crystal  symmetry  system  functional  remark  result  measured
α-GeTe  -  (11-20) in-plane biaxial strain of +3%  DFT-r2SCAN  -  min. optical phonon freq. at Γ (imag. as negative) 101.5 cm^-1  -
3C-SiC  -  at 2 gigapascals  PET-OMAD-S (machine-learned potential)  without LO-TO splitting  maximum zone-center phonon frequency (no LO-TO splitting) 789 cm^-1  SiC (3C (zinc blende), F-43m) at ambient pressure: highest zone-centre phonon 797.5 cm⁻¹ (292 K, FTIR reflectance)
hcp Re  P63/mmc  -1.2% biaxial strain in the (0001) plane  PET-MAD-S 1.6 (machine-learned potential)  -  mean atomic volume 14.5 A^3/atom  unstrained Re (P63/mmc): volume 14.71 Å³/atom (diffraction)
CaZn3O4 (calcium zinc oxide)  #215  -  PBE+D3(BJ)  -  elastic constant C44 27.57 GPa; ν (Hill average) 0.416; longitudinal wave velocity of the polycrystalline aggregate 5.278 km/s; transverse acoustic velocity vT in polycrystalline form 1.999 km/s; Debye temperature ΘD from the average sound velocity 285.7 K  -
HfTiCN  #123  -  DFT-r2SCAN  -  direction-averaged ρλ 10.32 10⁻¹⁶ Ω m²; basal-plane resistivity scaling figure of merit (ρ0λ) 10.57 10⁻¹⁶ Ω m²; ρλ product along [001] 9.857 10⁻¹⁶ Ω m²; ν (Hill average) 0.199; longitudinal wave velocity of the polycrystalline aggregate 7.523 km/s; transverse acoustic velocity vT in polycrystalline form 4.613 km/s  HfTiCN (alloy, Fm-3m): Poisson's ratio 0.21 (sound velocity)
MoCoAgCu  I-4m2  on the lattice of MoCoNiCu  DFT-PBE  -  net magnetization 0.00 μB/atom  -
Zn2SSe  #156  -  DFT (LDA)  -  E_f -0.76 eV atom⁻¹  -
CaMg3O4 (calcium magnesium oxide)  #221  -  rigid-ion Morse (force field)  -  mixing energy relative to CaO and MgO in the Fm-3m structure 140.5 meV atom⁻¹  -
Ti3Ta3Al2  R32  -  DFT-r2SCAN  -  E_f -0.19 eV atom⁻¹  -
Al3Ag intermetallic  #123  -  DFT-PBEsol  -  mean atomic volume 16.3 A^3/atom  -
CaMg2As2 (calcium magnesium arsenide)  #164  at 2 gigapascals  PET-OMat-S (machine-learned potential)  -  mean atomic volume 22.9 A^3/atom  CaMg2As2 (P-3m1) at ambient pressure: volume 23.26 Å³/atom (diffraction)
hcp Cd  -  (10-10) in-plane biaxial strain of -1.5%  DFT-PBEsol  doubtful  electronic density of states near the Fermi level (within about 0.2 eV) 0.224 states/eV per atom; strain energy 3.822 meV atom⁻¹  -